According to r²SCAN, the (110) surface of Y4GaTe3 [P4122] (remark: on (110), N next to Y, H to Ga and Y) has a DFT-r2SCAN reaction barrier for NH3 dissociation from the adsorbed molecular precursor of 1.03 eV, an E_ads(dissociated NH3, adjacent fragments, r2SCAN) of -0.99 eV and an energy of the NH3 dissociation transition state with the r2SCAN functional of -0.07 eV. At the r²SCAN level, hexagonal LaSiO3F [P-62c] shows an average volume per atom of 13.2 Å³ per atom. In the lab, it shows a volume of 13.15 Å³/atom (diffraction). At the r²SCAN level, hexagonal KNbO2 [P-62m] shows a rigidity modulus of 74 GPa and a Young's modulus of elasticity of 186 GPa. At the r²SCAN level, the orthorhombic ScAsS3 (103) surface [Pnma] shows a surface formation energy of 0.12 J m-2. At the r2SCAN+rVV10 level, the monoclinic Sn2Ta2O7 (100) surface [C2/c] shows a surface formation energy of 0.74 J m-2. According to r²SCAN, monoclinic Ba2Sr3O(O2)4 [C2/m] has a formation enthalpy of -2.19 eV/atom. According to r²SCAN, the (01-13) surface of Au2AlO2 [P-3m1] has a vacuum work function of 5.86 eV. According to r²SCAN, tetragonal Li2PoO4 [P4122] has a magnetization M of 0.00 μB per atom. At the r²SCAN level, monoclinic ZnGa2GeAsP3 [Cm] (carriers: holes, level: amset, length: 16, thickness: 5, oxide: 1, gates: 2, supply: 0.7, off: -8) shows a pFET subthreshold swing of 69 mV per decade, a PMOS DIBL of 48 mV/V, a hole mobility μh in the channel direction of 388 cm²/Vs and a Fröhlich scattering rate of holes in the channel of 10.5 per ps. At the r²SCAN level, the cubic FeRh3 (110) surface [Pm-3m] shows a surface formation energy of 2.41 J m-2. At the r2SCAN, with the LDA for the positron level, trigonal Ag7PdF4 [P3m1] shows a positron lifetime in the defect-free lattice of 132 ps. According to r2SCAN+rVV10, trigonal Ba2NdN2 [P-3m1] has an average volume per atom of 26.2 Å³ per atom. At the r2SCAN+rVV10 level, orthorhombic IrSbS3 [Pnma] shows an average volume per atom of 19.7 Å³ per atom. According to r²SCAN, Ba2AuN [R-3m] has a formation enthalpy of -0.69 eV/atom. According to r²SCAN, the (201) surface of PtIn [C2/m] has a surface formation energy of 1.16 J m-2. At the r2SCAN+rVV10 level, orthorhombic Ba2Ir9Al9 [Amm2] shows an average volume per atom of 16.5 Å³ per atom.